[DD-RSH-CAM] Ba2GaVO6 (No. 225): computed smallest direct gap = 3.788 eV
[r2SCAN+D3(BJ)] C4H9NO2Se (P-1), +0.5% uniaxial strain along [010]: computed smallest direct gap = 4.381 eV
[sX-LDA] BaPb4Se5 (No. 71): computed smallest direct gap = 1.289 eV
[PBEsol+D3(BJ)+SOC] silicon diselenide (No. 140): computed smallest direct gap = 1.854 eV
[HSE06+D3(BJ)] C2H4O2SSe (No. 7), at 3 GPa: computed smallest direct gap = 4.342 eV, hole mass (harmonic mean over directions) = 1.225 m_e
[LDA] Ti2Sn3S5Se5 (No. 8): computed smallest direct gap = 0.495 eV
[HSEsol] Ac2O3 (P-3m1), -2% biaxial strain in the (0001) plane: computed smallest direct gap = 5.186 eV
[r²SCAN] SnWO5 (No. 5), +2% uniaxial strain along [010]: computed smallest direct gap = 2.864 eV
[DD-r2SCANH] CClN (No. 59), at 1.5 GPa: computed smallest direct gap = 9.626 eV
[CAM-B3LYP] Zn2Cd2S3Se (No. 25): computed smallest direct gap = 4.920 eV, median energy of the optical transitions = 9.690 eV
[B3LYP] Pb5CdSe3Te3 (No. 156): computed smallest direct gap = 1.447 eV
[B3LYP] delafossite CuGaO2 (R-3m), +2.25% shear strain between [1-100] and [0001]: computed smallest direct gap = 4.096 eV; vs lab value: CuGaO2 (Pna21): optical gap 1.47 eV (at an unstated temperature, by diffuse reflectance, on a powder)
[B3LYP] Pb3ZrTi2O9 (No. 6), +2.4% uniaxial strain along [001], other dimensions held: computed smallest direct gap = 3.946 eV
[HSE06+D3(BJ)] tribromofluoromethane (No. 62), at 1.5 GPa: computed smallest direct gap = 4.736 eV
[HSE06] CaAg2GeO4 (No. 23), on the lattice of SrAg2GeO4 (remark: doubtful): computed smallest direct gap = 2.054 eV
[CAM-B3LYP] B6As5Sb (No. 8): computed smallest direct gap = 4.756 eV